| formula | space group | system | functional | result | measured |
|---|---|---|---|---|---|
| D03 Fe₃Ga | - | under an applied pressure of 5 GPa | r2SCAN | calculated band gap 0.0 eV | - |
| rocksalt scandium nitride | Fm3̄m | - | WC | volume 11 Å³/atom | volume 10.94 Å³/atom (diffraction) |
| IrSn₄ | Ccce | (001) plane strained biaxially by -1.5% | r2SCAN | mean in-plane stress, positive in tension -1.867 GPa | - |
| TiW₂NbSi₄ | Pmm2 | -1% uniaxial deformation along [010] | PBEsol | volume 15 Å³/atom | - |